Simulation summary

trigonal Tl2Ga2S3Te (space group P3m1), at 0.5 GPa; MACE-MPA-0+D3(BJ) (machine-learned potential); min. optical phonon freq. at Γ (imag. as negative) 16.14 1/cm
Ti6AlSb2 (space group P-62m), on the lattice of Ti6SnSb2; BLYP; mean density of states in a window of roughly ±0.2 eV centred on EF 0.521 states/eV per atom
rhombohedral NaBiHf2O6 (space group R3); LDA; V/N 12.8 Å³ per atom
BiCrO3 (space group R3c); r²SCAN; V/N 11.9 Å³ per atom [expt.: BiCrO3 (C2/c): volume = 11.79 Å³/atom (130 K, diffraction)]
Nb4InGeN2 (space group P-6m2); r²SCAN; E_form -0.71 eV atom⁻¹
tetragonal LiVPd2 (space group P4/mmm); GGA-PBEsol; bulk modulus B 97 GPa
VZrS3Se (space group Cm); r2SCAN+D3(BJ); E_form -1.36 eV atom⁻¹
rhombohedral Ba4MgTe5 (space group R-3m); GGA-PBEsol; directionally averaged hole effective mass (harmonic mean) 0.402 m0; Voigt–Reuss–Hill shear modulus 15.94 GPa; E_Hill 41.45 GPa; elastic tensor component C11 50.48 GPa; elastic tensor component C12 25.02 GPa